Task: estimate the LAK result for CdSnO3 in C2/m (-2.4% biaxial strain in the (100) plane).
Answer: computed smallest direct gap 1.389 eV
Experimentally, unstrained CdSnO3 (Pnma) has an optical gap of 3.0 eV (at an unstated temperature).

Q: What does PBEsol give for AuCu3Sn4 in P2/m?
A: The volume is 19.4 Å³/atom.

Task: estimate the TASK result for WSeTe in P6_3mc (+2% [11-20] uniaxial strain, lateral dimensions fixed).
Answer: hole mass (harmonic mean over directions) 0.785 m_e

Task: estimate the PBE result for MoC in P63/mmc (on the lattice of MoN) (remark: doubtful: the average over energy may be far from the value at the Fermi level itself, and can even change the other way).
Answer: density of states within about 0.4 eV of the Fermi level 0.344 states/eV per atom

Task: estimate the PBEsol result for rock-salt KH.
Answer: volume 21.6 Å³/atom
As measured, KH (Fm-3m) has a volume of 23.15 Å³/atom (diffraction).

Q: What does PBE give for TiMo2CrB4 in Amm2?
A: The density of states within about 0.2 eV of the Fermi level is 0.537 states/eV per atom, the spin polarisation near the Fermi level is 7.24 % and the largest spin moment on one atom is 0.387 μB.

Task: estimate the vdW-DF result for RhPtO4 in Cmmm.
Answer: formation energy -0.78 eV/atom

Task: estimate the PBE result for TaMoN2 in P-3m1.
Answer: density of states within about 0.2 eV of the Fermi level 0.406 states/eV per atom and mean Fermi velocity 6.070 10⁵ m/s

Task: estimate the PBE result for NbWTe4 in P-6m2.
Answer: density of states within about 0.2 eV of the Fermi level 0.539 states/eV per atom

Q: What does PET-MAD-S 1.6 (machine-learned potential) give for ideal beta-cristobalite GeO2 in Fd-3m?
A: The shear modulus (Hill average) is 35.48 GPa, the Young's modulus (Hill average) is 97.45 GPa, the elastic constant C11 is 152.4 GPa, the elastic constant C12 is 116.2 GPa and the elastic constant C44 is 55.50 GPa.
In experiments on GeO2 (amorphous), the Young's modulus is 43 GPa. In experiments on GeO2 (rutile structure, P42/mnm), the shear modulus is 150.8 GPa (298 K, isotropic average).

Task: estimate the PBE result for GaNbS2Se2 in P3m1 (in the ScNbS2Se2 lattice).
Answer: density of states within about 0.2 eV of the Fermi level 0.839 states/eV per atom

Q: What does rev-vdW-DF2 give for Sn4AsF4Cl in Cm?
A: The formation energy is -1.47 eV/atom.